Simulation summary

Task: estimate the r2SCAN meta-GGA result for Y4Cu2Cd3 [P2/m, No. 10].
Answer: r2SCAN electron-phonon resistivity at room temperature in the lowest-resistivity direction, including any SOC correction 36.63 μΩ·cm

Task: estimate the full matrix elements in PBEsol, on HSE06's bands result for In3AlO6 [R3, No. 146] (carriers: holes).
Answer: mobility of holes computed using the full matrix elements 6.1 cm²/(V s)

Q: What does r2SCAN meta-GGA give for a (010) slab of K2MnSe2 [Ibam, No. 72]?
A: The surface energy σ is 0.2 J/m2.

Q: What does r2SCAN meta-GGA give for Ba4ZrN4 [P-1, No. 2]?
A: The κ_L along the highest-κ direction at room temperature (r2SCAN, BTE) is 1.25 W/m·K.

Task: estimate the r2SCAN meta-GGA result for AlGeP [R3m].
Answer: magnetic moment per atom 0.0 μB/atom

Task: estimate the r2SCAN meta-GGA result for strontium dialuminate [Pnma, No. 62].
Answer: Λ_50 at room temperature (phonon BTE, r2SCAN) 3.2 nm and proportion of heat-carrying phonon scattering due to four-phonon interactions in an r2SCAN BTE calculation at room temperature 9.4 %

Task: estimate the r2SCAN meta-GGA result for ScAl3N4 [Amm2, No. 38].
Answer: static dielectric constant κ 9
In experiments on Sc0.25Al0.75N (alloy, wurtzite, P63mc), the static permittivity is 22 (film, along c, 300 K, capacitance-voltage).

Task: estimate the r2SCAN+U result for Ba2MgCoCr2F14 [C2/c, No. 15] (remark: the magnetic order is undecided).
Answer: magnetic moment per atom 0.0 μB/atom

Task: estimate the GW (G0W0 from r2SCAN) result for chalcopyrite cadmium tin phosphide (start: r²SCAN).
Answer: calculated band gap 1.4 eV
Experimentally, it has a band gap of 1.2 eV.

Q: What does DFT (PBEsol) give for a (31-1) slab of Nb2Cr2C3 [C2/m, No. 12] (no spin)?
A: The surface energy σ is 2.2 J/m2.

Task: estimate the HSE06 hybrid DFT result for Cd5ZnO6 [C2/m, No. 12].
Answer: calculated band gap 1.0 eV
Experimentally, Cd5ZnO6 (alloy, Fm-3m) has a band gap of 1.09 eV (film, ARPES).

Task: estimate the strained cells' levels (r2SCAN, without spin-orbit coupling) result for CdSnO3 [Pnma].
Answer: conduction-band deformation potential 7.3 eV